First-principles data

tetragonal rutile SnO2, +1.5% biaxial strain in the (100) plane by HSE06 → theoretical E_gap 2.74 eV; vs measured: unstrained SnO2 (tetragonal, P42/mnm): band gap = 3.6 eV
intermetallic MoRu4Al3 in Fmmm by LDA → theoretical E_gap 0.00 eV
C14H8O2 in P2_1/c, at 1.5 GPa by r2SCAN0 → theoretical E_gap 3.85 eV
CsBiCl6 (cesium bismuth chloride) in R-3m by PBE0 → theoretical E_gap 2.59 eV
BaIr2BAs in I4mm, +5.4% shear strain between [110] and [001] by HSE06 → theoretical E_gap 0.00 eV
SnGe3C in Imm2 by BEEF-vdW → theoretical E_gap 0.00 eV
intermetallic Pt6In in R-3 by HSE06 → theoretical E_gap 0.00 eV
Cu2TiSe2Te in Imm2, +1.5% biaxial strain in the (001) plane by r2SCANh → theoretical E_gap 1.08 eV
Ba3Nb2ZrO9 (barium niobium zirconium oxide) in P-3m1 by PBEsol+DMFT → theoretical E_gap 0.00 eV
intermetallic FeCo2Ni in I-4m2, -0.8% biaxial strain in the (001) plane by r²SCAN → theoretical E_gap 0.00 eV
Fe2Pt in P-3m1 by PBEsol+DMFT → theoretical E_gap 0.00 eV
Sr3CaZn4O8 (strontium calcium zinc oxide) in Pm by HSE06 → theoretical E_gap 3.83 eV
BaCrS2 in P4/nmm by r2SCAN+SOC → theoretical E_gap 0.00 eV
C12H18P2O5 in P1, at 1.5 GPa by CAM-B3LYP → theoretical E_gap 4.97 eV
Nb5Si3 (niobium silicide) in I4/mcm, -2.4% biaxial strain in the (110) plane by SOGGA → theoretical E_gap 0.00 eV; vs measured: unstrained Nb5Si3 (I4/mcm): band gap = 0 eV (metallic, no gap)
TiRu2Si in Fm-3m, +1% uniaxial strain along [110] by HSE06 → theoretical E_gap 0.70 eV; vs measured: unstrained TiRu2Si (Fm-3m): band gap = 0.24 eV (polycrystal)
ordered Mg0.5Cd0.5S in P-4m2 by DD-RSH-CAM → theoretical E_gap 3.91 eV
Ta3Nb2CrC6 (tantalum niobium chromium carbide) in P3m1, -1.5% uniaxial strain along [1-100] by MS-PBEl → theoretical E_gap 0.00 eV
PbMg5Se4Te2 in P3m1 by HSE06 → theoretical E_gap 1.98 eV
TaMo2B2 (tantalum molybdenum boride) in P4/mbm, +0.8% biaxial strain in the (001) plane by HSE06 → theoretical E_gap 0.00 eV
XeF4 in I4/m, at 8 GPa by GW (G₀W₀@PBEsol) → theoretical E_gap 6.25 eV
PtCu2Te6 (platinum copper telluride) in P-31m by LDA → theoretical E_gap 0.00 eV
Tl2MnF5 in P4/mmm by SOGGA11 → theoretical E_gap 0.00 eV
Zn3SeTe2 in C222 by LDA → theoretical E_gap 0.34 eV